DFT results

Dy3Cu3Sb4 [I-43d] / r2SCAN / shear modulus 56 GPa / Young's modulus (Y) 138 GPa
orthorhombic HfFeAl [Amm2] / r2SCAN / shear modulus 88 GPa / Young's modulus (Y) 216 GPa
SnGe3Te4 [R3m] / r2SCAN+rVV10 / shear modulus 24 GPa / Young's modulus (Y) 59 GPa; vs expt.: SnGe3Te4 (alloy, R3m): shear modulus = 16.5 GPa (resonant ultrasound spectroscopy at room temperature), Young's modulus = 42.9 GPa (resonant ultrasound spectroscopy at room temperature)
rhombohedral Y8ZrN6 [R-3] / r2SCAN / shear modulus 56 GPa / Young's modulus (Y) 143 GPa